Calculations on the a-Ge0.7Si0.3O2–GaN interface with DFT-r2SCAN (remark: a learned potential made the glass) yield a dielectric layer mass density of 3.10 g cm⁻³ and an insulator's high-frequency relative permittivity ε∞ of 2.36.
With DFT-r2SCAN, we obtain for Au5Pd6As in Cmmm, No. 65 a ρ of 14.33 g cm⁻³, a decomposition energy (negative if stable) of 5 meV atom⁻¹, an atomization energy per atom of 3.89 eV/atom and a N(EF) of 0.35 per eV per atom.
With r2SCAN+rVV10, we obtain for an Al(111)/KI(110) stack, coincidence cell 3 a shortest nearest-neighbour distance across the interface of 3.33 Å and a potential step due to the interface dipole of 0.752 eV.
With r2SCAN+rVV10, we obtain for Fm-3m Pt(111) on I4/mmm CaO2(001) a shortest nearest-neighbour distance across the interface of 2.78 Å and a potential step due to the interface dipole of 1.01 eV.
With r2SCAN+rVV10 with HSE06 band edges, we obtain for YGa2(10-11) deposited on MgAs4(100), coincidence cell 2 (remark: this method failed a lab check: a barrier's change between two metals on one substrate) a Schottky barrier Φn of 0.817 eV and a Schottky barrier Φp of 0.585 eV.
With r2SCAN+rVV10, we obtain for P42/mnm MgF2(101) on I4/mmm Li2CN2(101) a separation work of 0.765 J/m2, a shortest nearest-neighbour distance across the interface of 1.82 Å and a potential step due to the interface dipole of 0.705 eV.
With r2SCAN+rVV10, we obtain for a cubic La2O3(110)/BaSnO3(110) stack a separation work of 1.08 J/m2, a shortest nearest-neighbour distance across the interface of 2.40 Å and a potential step due to the interface dipole of -1.04 eV.
Calculations on the (103) facet of GaFeMn in Pnma, No. 62 with DFT-r2SCAN yield a work function of 4.36 eV.
With DFT-r2SCAN, we obtain for Y2Ge2O7 in P43212 a cell volume per atom of 13.1 Å3/atom. When it is measured, the volume is 13.01 Å³/atom (295 K, diffraction).
With r2SCAN+rVV10, we obtain for an Al(110)/PbTi3O7(100) stack, coincidence cell 3 (remark: this method failed a lab check: work of separation) a separation work of 1.09 J/m2.
With r2SCAN+rVV10, we obtain for P63/mmc CaIn2P2(0001) on F-43m GaAs(111)A, fit 3 a shortest nearest-neighbour distance across the interface of 2.66 Å.
With r2SCAN+rVV10, we obtain for a NiSi2(111)/NiSi(011) stack a separation work of 2.47 J/m2, a shortest nearest-neighbour distance across the interface of 2.30 Å and a work function of NiSi2 minus that of NiSi of -0.121 eV.
With r2SCAN+rVV10 with HSE06 band edges, we obtain for Cu3VS4(110) on top of Bi2Sn2O7(110) a ΔEv (Cu3VS4 relative to Bi2Sn2O7) of 2.36 eV and a ΔEc (Cu3VS4 relative to Bi2Sn2O7) of 0.855 eV.
Calculations on the GaPb–a-ZrO2 interface with DFT-r2SCAN (remark: a learned potential made the glass; this method failed a lab check: effective work function on HfO₂) yield a gate electrode EWF of 4.09 eV.
With DFT-r2SCAN, we obtain for the Mo3Sn–a-Al2O3 interface (remark: a learned potential made the glass) a metal work function after separation from the dielectric of 4.27 eV and a work of separation with slabs frozen at the interface geometry of 0.761 J/m2.
With HSE06 + spin-orbit coupling, we obtain for the junction between AlGaP (Al fraction 0.25) and ZnSSe (Se fraction 0.5) on a (110) AlP substrate a ΔEv (Al0.25Ga0.75P relative to ZnS0.5Se0.5) of 0.511 eV, a computed bandgap of Al0.25Ga0.75P of 2.23 eV and a computed bandgap of ZnS0.5Se0.5 of 2.78 eV.